Within r²SCAN, strontium lanthanum hafnium oxide (SrLa₂HfO₆) (#148) is found to have a theoretical direct band gap of 4.896 eV.
Within HSE06+D3, C₁₄H₁₂Br₄ (#2) is found to have a theoretical direct band gap of 3.675 eV.
Within M06-2X, Ba3Ga3Si2SbO14 (P321) is found to have a theoretical direct band gap of 8.655 eV.
Experiment gives MnSe (F-43m) a band gap of 3.4 eV (film). MnSe (P-3m1) (-2% biaxial strain in the (0001) plane) was studied in r2SCAN+rVV10, where its theoretical direct band gap equals 1.945 eV.
carbon ditelluride (#64) was studied in HSE, where its theoretical direct band gap equals 1.266 eV.
Within r²SCAN, aluminum silicide (Al₆Si₅) (#167) ([0001] axis strained uniaxially by -1%) is found to have a theoretical direct band gap of 1.135 eV.
B₄BiAsSb₂ (#38) (+1.6% biaxial strain parallel to (001), zero out-of-plane strain) was studied in r²SCAN, where its theoretical direct band gap equals 0.474 eV.
YScGaN3 (Imm2) (on the lattice of YScInN3) was studied in LDA, where its theoretical direct band gap equals 1.345 eV.
Within MS0, lithium barium bismuth oxide (LiBa₄Bi₃O₁₂) (#229) is found to have a theoretical direct band gap of 1.167 eV.
Within GW (G₀W₀@r2SCAN), HgSiCl6 (R-3) is found to have a theoretical direct band gap of 3.567 eV.
C₂H₃AuClN (#11) (pressure: 1 GPa) was studied in rev-vdW-DF2, where its theoretical direct band gap equals 3.341 eV.
Within rev-vdW-DF2, C₂H₂N₂S₂ (#61) (pressure: 4.5 GPa) (remark: doubtful: the cells may differ in a second way, such as a distortion that only some of them made, so their differences needn't come from the stated change) is found to have a theoretical direct band gap of 2.568 eV.
Within evGW0@r2SCAN, C₁₅H₂₆O₃S (#1) (pressure: 1 GPa) (remark: doubtful: the cell may not be fully relaxed) is found to have a theoretical direct band gap of 7.404 eV.
Within PBE0, selenium(IV) oxide (#26) is found to have a theoretical direct band gap of 6.226 eV and a 50th-percentile optical transition energy of 9.462 eV.
Within TASK, calcium orthotellurate (#148) is found to have a theoretical direct band gap of 5.585 eV.
Within HSE, Os₂Sb₂TeS (#2) ([010] axis strained uniaxially by -3.6%) is found to have a theoretical direct band gap of 1.365 eV.
Within WC, Mg2Cd2Se3Te (C2) is found to have a theoretical direct band gap of 1.297 eV.
Within HSE06@PBE, Ca2ZrSnS6 (P21/c) (+1.6% biaxial strain in the (001) plane) is found to have a theoretical direct band gap of 1.414 eV.
Within LDA, mercury gallium chloride (HgGaCl₄) (#2) (pressure: 2 GPa) is found to have a theoretical direct band gap of 2.820 eV.
KHCl2 (R-3m) was studied in HISS, where its theoretical direct band gap equals 7.176 eV, its G_Hill equals 2.37 GPa, its E_VRH equals 6.66 GPa, its c11 equals 14.17 GPa, its c12 equals 8.63 GPa and its c13 equals 10.30 GPa.
Within HSE, LuAsO4 (I41/a) (on the lattice of LuVO4) is found to have a theoretical direct band gap of 5.728 eV.
Within GW (G₀W₀@r2SCAN), Ga₂TeS (#160) ([11̄00] axis strained uniaxially by -3%) is found to have a theoretical direct band gap of 1.561 eV.
Within HSE06+D3, Ag₂LiPCl₆ (#146) ((0001) plane strained biaxially by -2%) is found to have a theoretical direct band gap of 4.416 eV, a strain energy of 1.492 meV per atom and an average in-plane stress (tensile positive) of -0.321 GPa.
In the lab, unstrained HfO2 (phase not stated) shows a smallest direct gap of 5.9 eV. Within r²SCAN, cotunnite hafnia (#62) (+3% biaxial strain parallel to (001), zero out-of-plane strain) is found to have a theoretical direct band gap of 3.963 eV.
Pb₅S₂SeTe₂ (#107) (+3% biaxial strain parallel to (110), zero out-of-plane strain) was studied in HSE, where its theoretical direct band gap equals 1.162 eV.
Experimentally, BaO (NaCl type, Fm-3m) at ambient pressure has a smallest direct gap of 3.98 eV (single crystal, 2 K, direct gap at X point). Within GGA-PBEsol, NiAs-type barium monoxide (#194) (pressure: 12 GPa) is found to have a theoretical direct band gap of 2.227 eV.
In experiments on Al0.5In0.5N (alloy, wurtzite, P63mc), the optical gap is 2.56 eV (film, sputtered on sapphire, degenerate n-type 10^20-10^21 cm-3, Burstein-Moss shifted). Within WC, indium aluminum nitride (InAlN₂) (#12) is found to have a theoretical direct band gap of 1.941 eV.
Within PBEsol+D3, RbPH (P1) is found to have a theoretical direct band gap of 1.800 eV.
Within rVV10, InAl3STe5 (Cm) (on the lattice of InSb3STe5) is found to have a theoretical direct band gap of 0.775 eV.
yttrium scandium bismuth sulfide (Y₂ScBiS₆) (#12) (keeping the Y₂LuScS₆ lattice) was studied in HSE, where its theoretical direct band gap equals 1.169 eV.
Al₇P₂As₂Sb₃ (#160) was studied in r²SCAN, where its theoretical direct band gap equals 0.827 eV.
tetragonal SiS2 (I-42d) (at 3 GPa) was studied in HSE, where its theoretical direct band gap equals 3.872 eV and its directionally averaged hole effective mass (harmonic mean) equals 0.966 mₑ.